Computed values

| compound | space group | system | method | remark | result | observed |
|---|---|---|---|---|---|---|
| Ag2SiO3 | P21/c, monoclinic | - | DFT (LDA) | - | computed lowest direct bandgap 0.498 eV | - |
| H3OCl | R3m | - | SevenNet-l3i5+D3(BJ) (machine-learned potential) | - | atomic volume 11.5 Å³/atom | - |
| MgCdZnO3 | P63mc, hexagonal | - | DFT-PBEsol | - | lowest zone-center optical phonon frequency (negative if imaginary) 34.77 cm⁻¹ | - |
| GeI2 | R-3m, rhombohedral | - | evGW0@r2SCAN | - | computed lowest direct bandgap 2.952 eV | GeI2 (P-3m1): band gap 2.59 eV (optical measurement) |
| tetragonal scheelite BiVO4 | - | - | DFT-r2SCAN | doubtful: two programs disagree under PBEsol | static ε_r 74.6 | BiVO4 (monoclinic scheelite): static permittivity 68 (ceramic, at microwave frequency) |
| AlScZr2 | P4mm, tetragonal | - | DFT-PBEsol | - | E_form -0.22 eV per atom | - |
| ordered In0.4Ga0.6N | R3m, rhombohedral | - | DFT-PBEsol | without LO-TO splitting | ω_max(Γ) 697 cm⁻¹ | - |
| Sc6SnSiO2 | Fm-3m | - | DFT-HSE06 | - | near-Fermi-level density of states (DOS, window half-width ≈ 0.4 eV) 0.757 states/eV per atom; max. Γ phonon freq. (computed cell) 477.0 cm⁻¹; energy of mixing ΔE_mix (reference states: Sc3SnO and Sc3SiO, both in space group Pm-3m) 12.51 meV/atom | - |
| Nb6PtGa | Pm-3, cubic | - | OFR2 | - | near-Fermi-level density of states (DOS, window half-width ≈ 0.2 eV) 1.468 states/eV per atom | - |
| Pt3Al | Pm-3m, cubic | -1.6% (110) biaxial strain | DFT-PBEsol | - | atomic volume 14.3 Å³/atom | - |
| Nb3Mo2Ru | P4/mmm, tetragonal | - | MS0 | - | near-Fermi-level density of states (DOS, window half-width ≈ 0.2 eV) 0.649 states/eV per atom | - |
| ordered TaW0.5Mo0.5C | Pm, monoclinic | - | DFT-PBEsol | - | lowest zone-center optical phonon frequency (negative if imaginary) 136.8 cm⁻¹; total EPC strength λ 0.344; conduction-electron mean free path at 300 K 8.743 nm | - |
| YGaF6 | Fm-3m, cubic | - | DFT-PBEsol | - | computed lowest direct bandgap 6.709 eV | - |
| Ir3Ni | P-6m2 | - | DFT-HSE06 | - | computed VBM–CBM gap 0.00 eV | - |
| 6H-SiC | P63mc | +2.4% biaxial strain in the (0001) plane | GFN1-xTB (tight binding) | - | atomic volume 11.7 Å³/atom | unstrained SiC (6-layer polytype, P63mc): volume 10.36 Å³/atom (diffraction) |
| In2Al2N3As | C2, monoclinic | - | DFT-HSE06 | - | computed VBM–CBM gap 0.91 eV | - |